DFT results

- CaZn3O4 [Pm, #6]: PBE calculated smallest direct gap 1.313 eV
- Pb2BiTaO6 [R-3, #148]: SevenNet-0 (machine-learned potential) (remark: without LO-TO splitting) highest zone-center phonon 686 cm⁻¹
- BaSr2MgGe2O8 [P-3m1, #164], biaxially strained by -4.5% in the (0001) plane: SevenNet-l3i5 (machine-learned potential) energy relative to the unstrained cell 38.21 meV/atom, mean in-plane stress, positive in tension -10.20 GPa
- Pd2Zn3 [P4/mmm, #123], in the Pd2Cu3 lattice: PBE density of states within about 0.2 eV of the Fermi level 0.268 states/eV per atom
- Ge3C [P3m1, #156], in the Si3C lattice: LDA calculated band gap 0.00 eV
- CuO [P42/mmc], +2% biaxial strain in the (001) plane: LDA volume 10.8 Å³ per atom; vs experimental value: unstrained CuO (C2/c): volume 10.13 Å³/atom (diffraction)
- Hf2ZrTiO8 [Pm, #6], -1.2% axial strain in the [001] direction: PBEsol longest distance from Zr to its first shell of neighbours 2.296 Å, mean transverse strain 0.449 %
- ZrPbS [P4/nmm, #129], biaxially strained by -4.5% in the (001) plane: PBE density of states at the Fermi level 0.407 states/eV per atom, mean in-plane stress, positive in tension -11.02 GPa
- SrMgO2 [P4/mmm, #123]: PBEsol elastic constant C13 58.31 GPa, elastic constant C33 224.6 GPa, elastic constant C44 72.38 GPa, Poisson's ratio (Hill average) 0.231, longitudinal speed of sound in a polycrystal 6.981 km/s, transverse speed of sound in a polycrystal 4.130 km/s
- 4H-SiC [P63mc], +1.5% biaxial strain in the (0001) plane: PET-OMat-S (machine-learned potential) volume 10.8 Å³ per atom; vs experimental value: unstrained SiC (R3m): volume 10.33 Å³/atom (diffraction)
- Co4C2AsCl [P-6m2, #187]: r2SCAN lattice constant a 3.011 Å, lattice constant c 10.97 Å, density 7.131 g/cm³, mean distance to the nearest neighbour 2.092 Å, shortest distance from C to its first shell of neighbours 1.911 Å, longest distance from C to its first shell of neighbours 2.014 Å
- In3GaAlSb5 [Cm, #8]: PET-MAD-S 1.6+D3(BJ) (machine-learned potential) formation energy -0.20 eV per atom
- lead selenite (PbSeO3), ultrathin sheet, isotropic in-plane strain of +1.5%: WC calculated band gap 3.64 eV
- Li6BiAs [P4/mmm, #123]: LDA bulk modulus 39 GPa
- D022 NbAl3 [I4/mmm], +0.75% biaxial strain in the (001) plane: MACE-MPA-0 (machine-learned potential) volume 15.7 Å³ per atom
- YNi4GeSi [Pnma]: PBE volume 13.8 Å³ per atom
- VSiO4 [I41md, #109]: MACE-MPA-0 (machine-learned potential) (remark: without LO-TO splitting) highest zone-center phonon 788 cm⁻¹
- NiTlSbO4 [R-3, #148]: r2SCAN magnetic moment 0.00 μB per atom
- Ba2YInSe5 [Cmc21, #36]: r2SCAN lattice constant a 4.288 Å, lattice constant b 19.00 Å, lattice constant c 13.43 Å, density 5.301 g/cm³, mean distance to the nearest neighbour 2.812 Å, shortest distance from Se to its first shell of neighbours 2.527 Å; vs experimental value: a = 4.252, b = 18.74, c = 13.271 Å (153 K, diffraction, on the paper's own axes)
- wurtzite cadmium selenide [P63mc, #186]: r2SCAN volume 28.9 Å³ per atom; vs experimental value: volume 28.05 Å³/atom (diffraction)
- Cd2SeTe [R3m]: PET-MAD-S 1.6+D3(BJ) (machine-learned potential) bulk modulus 44 GPa
- CuRh2O4 [Fd-3m], +0.75% uniaxial strain along [110]: AM05 magnetic moment 0.07 μB per atom
- Cd4SnSiO8 [F-43m, #216]: SevenNet-0+D3(BJ) (machine-learned potential) lowest optical phonon at the zone centre (negative if imaginary) 58.91 cm⁻¹
- Hf3Zr3N4O6 [Cm], +2% uniaxial strain along [010]: r2SCAN energy relative to the unstrained cell 3.978 meV/atom, uniaxial stress, positive in tension 4.682 GPa
- BaSrHf2O6 [Fm-3m, #225]: PBEsol formation energy -3.48 eV per atom
- SbVBr8 [P2, #3], biaxially strained by -1.5% in the (010) plane: SevenNet-l3i5+D3(BJ) (machine-learned potential) volume 30.2 Å³ per atom
- Mo3ReS4Se4 [Pm, #6], biaxially strained by +2.4% in the (001) plane: r2SCAN+D3(BJ) longest distance from Mo to its first shell of neighbours 2.577 Å, strain normal to the (001) plane -1.257 %
- alpha-quartz silica [P3221, #154], at 10 GPa: PBE volume 11.1 Å³ per atom; vs experimental value: SiO2 (P3121) at ambient pressure: volume 12.58 Å³/atom (diffraction)
- Pb2BiVO6 [P4/mmm, #123], at 6 GPa: PBEsol (remark: not the ground state) density of states within about 0.2 eV of the Fermi level 0.276 states/eV per atom, spin polarisation near the Fermi level 79.95 %, largest spin moment on one atom 0.989 μB
- Ga2AlSbAs2 [Cm, #8], biaxially strained by -2% in the (001) plane: LDA calculated band gap 0.67 eV
- germanium selenide (GeSe), ultrathin sheet, uniaxial ΔL/L0 = +2% along the in-plane direction orthogonal to a shortest lattice vector: PBEsol electron affinity 3.50 eV
- SrRh2 [Fd-3m, #227]: r2SCAN volume 19.0 Å³ per atom